{"formula": "MoNi2Al intermetallic", "sg": "P6_3/mmc, No. 194", "xc": "HSE06", "density of states within about 0.2 eV of the Fermi energy [states/eV per atom]": 0.520}
{"formula": "CuGeAsTe", "sg": "R3m, No. 160", "xc": "LDA", "density of states within about 0.2 eV of the Fermi energy [states/eV per atom]": 0.280, "⟨v_F⟩ [10⁵ m/s]": 4.718}
{"formula": "ScMo2Si2", "sg": "P4/mbm", "xc": "r2SCAN", "density of states within about 0.2 eV of the Fermi energy [states/eV per atom]": 0.679}
{"formula": "Sr2Pd intermetallic", "sg": "I4/mcm, No. 140", "xc": "HSE06", "density of states within about 0.2 eV of the Fermi energy [states/eV per atom]": 0.376}
{"formula": "Cu2In3 intermetallic", "sg": "P-3m1, No. 164", "case": "at the lattice parameters of Ni2In3", "xc": "r2SCAN", "density of states within about 0.2 eV of the Fermi energy [states/eV per atom]": 0.323}
{"formula": "BaAu2GaGe (barium gold gallium germanide)", "sg": "I-4m2, No. 119", "xc": "mBEEF", "density of states within about 0.2 eV of the Fermi energy [states/eV per atom]": 0.425}
{"formula": "TiRhPtAu intermetallic", "sg": "Pmmm, No. 47", "case": "at the lattice parameters of ZrRhPtAu", "xc": "PBEsol", "remark": "doubtful: the average over energy may be far from the value at the Fermi level itself, and can even change the other way", "density of states within about 0.2 eV of the Fermi energy [states/eV per atom]": 0.426}
{"formula": "CaAuAs (calcium gold arsenide)", "sg": "P-6m2, No. 187", "case": "uniaxial [1-100] strain of +3%", "xc": "PBEsol", "density of states within about 0.2 eV of the Fermi energy [states/eV per atom]": 0.291, "⟨v_F⟩ [10⁵ m/s]": 4.543, "E_strain [meV per atom]": 5.430, "uniaxial tensile stress (negative in compression) [GPa]": 2.609}
{"formula": "WNi2 intermetallic", "sg": "Cmcm, No. 63", "xc": "LDA", "density of states within about 0.2 eV of the Fermi energy [states/eV per atom]": 0.436}
{"formula": "Ti2Si2TeSe", "sg": "P4mm, No. 99", "case": "at the lattice parameters of Zr2Si2TeSe", "xc": "LDA", "remark": "doubtful: a control may not isolate what it is meant to, or may not be quite as described", "density of states within about 0.2 eV of the Fermi energy [states/eV per atom]": 0.252}
{"formula": "fcc Al", "case": "uniaxial [111] strain of -3.6%", "xc": "r2SCAN", "density of states within about 0.2 eV of the Fermi energy [states/eV per atom]": 0.341, "⟨v_F⟩ [10⁵ m/s]": 15.51, "isotropically averaged Drude plasma energy [eV]": 12.44, "Drude ħω_p (ab-plane component) [eV]": 12.65, "Drude plasma energy ħω_p along the c axis [eV]": 12.00, "direction-averaged ρλ [10⁻¹⁶ Ω m²]": 5.374, "measured": "unstrained Al (Fm-3m): plasma energy = 15 eV, plasma energy = 14.76 eV (Drude parameter), product of resistivity and mean free path = 7.6 10⁻¹⁶ Ω m² (single crystal, by Fuchs' model, residual resistivity against thickness); unstrained Al (fcc, Fm-3m): plasma energy = 14.75 eV (optical)"}
{"formula": "Mg6In2N (magnesium indium nitride)", "sg": "P4/mmm, No. 123", "xc": "LDA", "remark": "doubtful: the average over energy may be far from the value at the Fermi level itself, and can even change the other way", "density of states within about 0.2 eV of the Fermi energy [states/eV per atom]": 0.312}
{"formula": "WRu2Ir intermetallic", "sg": "Cmcm, No. 63", "xc": "HSE06", "density of states within about 0.2 eV of the Fermi energy [states/eV per atom]": 0.331}
{"formula": "ZrHfS2Te2", "sg": "P-3m1, No. 164", "case": "(0001) plane strained biaxially by +1.5%, remaining dimensions unchanged", "xc": "r²SCAN-L", "density of states within about 0.2 eV of the Fermi energy [states/eV per atom]": 0.299}
{"formula": "ordered Mg0.5Zn0.5La2", "sg": "P4/mmm, No. 123", "xc": "WC", "density of states within about 0.2 eV of the Fermi energy [states/eV per atom]": 1.393}
{"formula": "MoGeO2", "sg": "R-3m", "case": "-3% uniaxial strain along [11-20]", "xc": "WC", "density of states within about 0.2 eV of the Fermi energy [states/eV per atom]": 0.341, "⟨v_F⟩ [10⁵ m/s]": 6.039}
{"formula": "Pd5SnP (palladium tin phosphide)", "sg": "P4/mmm, No. 123", "xc": "PBEsol", "density of states within about 0.2 eV of the Fermi energy [states/eV per atom]": 0.445}
{"formula": "Au3Ag intermetallic", "sg": "Pmm2, No. 25", "xc": "HSE06", "density of states within about 0.2 eV of the Fermi energy [states/eV per atom]": 0.206, "⟨v_F⟩ [10⁵ m/s]": 13.55}
{"formula": "MgCu4Tl intermetallic", "sg": "F-43m, No. 216", "xc": "r²SCAN+SOC", "density of states within about 0.2 eV of the Fermi energy [states/eV per atom]": 0.401}
{"formula": "CdAl3N (cadmium aluminum nitride)", "sg": "Pm-3m, No. 221", "xc": "TM", "remark": "doubtful", "density of states within about 0.2 eV of the Fermi energy [states/eV per atom]": 0.532}
{"formula": "Ta2Al3In", "sg": "Fmmm", "xc": "optB88-vdW", "density of states within about 0.2 eV of the Fermi energy [states/eV per atom]": 0.598}
{"formula": "W5Au intermetallic", "sg": "Cmmm, No. 65", "case": "at the lattice parameters of Ta5Au", "xc": "PBEsol", "density of states within about 0.2 eV of the Fermi energy [states/eV per atom]": 0.608}
{"formula": "CuAl2 intermetallic", "sg": "P2_1/m, No. 11", "xc": "mBEEF", "density of states within about 0.2 eV of the Fermi energy [states/eV per atom]": 0.267}
{"formula": "AgEuSeF", "sg": "P4/nmm, No. 129", "xc": "LDA (VWN)", "density of states within about 0.2 eV of the Fermi energy [states/eV per atom]": 2.582, "DOS spin polarization near E_F [%]": 98.72, "highest spin magnetic moment among all atomic sites [Bohr magnetons]": 6.740}
{"formula": "B1 CdO", "xc": "rev-vdW-DF2", "density of states within about 0.2 eV of the Fermi energy [states/eV per atom]": 0.257, "⟨v_F⟩ [10⁵ m/s]": 2.272}
{"formula": "Ti3Sn intermetallic", "sg": "Pm-3m, No. 221", "case": "uniaxial [111] strain of +1%", "xc": "vdW-DF3-opt1", "density of states within about 0.2 eV of the Fermi energy [states/eV per atom]": 1.486, "E_strain [meV per atom]": 1.098, "uniaxial tensile stress (negative in compression) [GPa]": 2.103}
{"formula": "Ti4Co3Cu intermetallic", "sg": "Pmmm, No. 47", "xc": "WC", "density of states within about 0.2 eV of the Fermi energy [states/eV per atom]": 1.048, "DOS spin polarization near E_F [%]": 23.31}
{"formula": "Mo4W5 intermetallic", "sg": "P-3m1, No. 164", "case": "applied [1-100]–[0001] shear of +4.5%", "xc": "HISS+SOC", "density of states within about 0.2 eV of the Fermi energy [states/eV per atom]": 0.286, "shear stress [GPa]": 8.444}
{"formula": "ordered LiMg0.5Cd0.5", "sg": "Fm-3m, No. 225", "xc": "PBEsol", "density of states within about 0.2 eV of the Fermi energy [states/eV per atom]": 0.352, "⟨v_F⟩ [10⁵ m/s]": 9.774, "isotropically averaged Drude plasma energy [eV]": 7.190, "direction-averaged ρλ [10⁻¹⁶ Ω m²]": 9.794}
{"formula": "HfNb2N (hafnium niobium nitride)", "sg": "P4/nmm, No. 129", "xc": "AM05", "density of states within about 0.2 eV of the Fermi energy [states/eV per atom]": 0.794}
{"formula": "211 MAX phase AlV2C", "case": "uniaxial [1-100] strain of +1.5%", "xc": "r2SCAN", "density of states within about 0.2 eV of the Fermi energy [states/eV per atom]": 0.554, "E_strain [meV per atom]": 2.504, "uniaxial tensile stress (negative in compression) [GPa]": 4.616}
{"formula": "LaYGaSn intermetallic", "sg": "Amm2, No. 38", "xc": "TM", "density of states within about 0.2 eV of the Fermi energy [states/eV per atom]": 0.811, "⟨v_F⟩ [10⁵ m/s]": 2.733}